## trigonal Zr$_{2}$TiN$_{3}$ in P$\bar{3}$m1
PBEsol results
lattice constant a: 3.147 angstrom
unit-cell parameter c: 7.678 angstrom
mass per unit volume: 6.870 g cm⁻³
mean NN distance: 2.206 angstrom

## PbTiO3 in Pm-3m, at 5 GPa
PET-MAD-S 1.6 (machine-learned potential) results
mean atomic volume: 11.9 Å³ per atom
measured: PbTiO3 (P4mm) at ambient pressure: volume = 12.66 Å³/atom (90 K, diffraction)